compound & space group & system & theory & result & expt. \\
\hline
CsGaOSe & Pmm2, #25 & 4 GPa & DFT (PBEsol) & maximum first-shell O–neighbour separation r_max 1.922 Å; volumetric strain -8.124 % & - \\
SiSnTe & P4/nmm, #129 & +0.8% equibiaxial strain in (001) & r²SCAN+rVV10 & unit-cell edge length a 3.763 Å; lattice parameter c 10.69 Å; mass per unit volume 6.017 g/cm3; mean nearest-neighbour (NN) spacing 2.904 Å; smallest first-neighbour distance of tellurium 3.025 Å; maximum first-shell Te–neighbour separation r_max 3.025 Å & - \\
N5Ta8 & Cmmm, #65 & - & PET-OMat-S (machine-learned potential) & ΔHf -0.89 eV per atom & - \\
Co2La2O3Se2 & I4/mmm, #139 & ferromagnetic (101) planes stacked antiferromagnetically & DFT (PBEsol) & volume 15.4 Å³ per atom & Co2La2O3Se2 (I4/mmm): volume 16.84 Å³/atom (300 K, diffraction) \\
Ni2Pt2RuSi4 & P3m1, #156 & - & MACE-MPA-0 (machine-learned potential) & softest optical mode frequency at q = 0 (negative if unstable) 26.61 cm^-1 & - \\
Fe2Ni4PdPt & Pmmm, #47 & - & DFT (PBE) & N(E) within ~0.2 eV of EF 0.724 states/eV per atom; spin polarization around the Fermi energy -60.29 %; largest single-site spin moment (m_max) 3.065 μ_B & - \\
Sr3ScNiO6 & R-3c & - & DFT (r2SCAN) & net magnetization 0.09 μB/atom & - \\
HgS4Zn3 & P3m1, #156 & (0001) biaxial strain, ε∥ = +1.5%, ε⊥ = 0 & DFT (PBE) & electron effective mass 0.12 m₀ & - \\
TaNbCN & P4/mmm & -1.2% biaxial strain in the (100) plane & LAK & N(E) within ~0.2 eV of EF 0.383 states/eV per atom; mean carrier speed at the Fermi energy 8.868 10⁵ m/s & - \\
As3PTa2 & Cm, #8 & - & DFT (PBEsol) & smallest first-neighbour distance of arsenic 2.410 Å; maximum first-shell As–neighbour separation r_max 3.003 Å & - \\
CdMgTe2 & P3m1, #156 & shear strain of +4.5% between the [1-100] and [0001] directions & DFT (PBE) & mean nearest-neighbour (NN) spacing 2.830 Å; smallest first-neighbour distance of magnesium 2.818 Å; maximum first-shell Mg–neighbour separation r_max 2.835 Å & - \\
defect chalcopyrite Ga2Se4Zn & - & +3% equibiaxial strain in (001) & DFT (PBE) & perpendicular strain ε⊥ along the (001) normal -2.871 % & - \\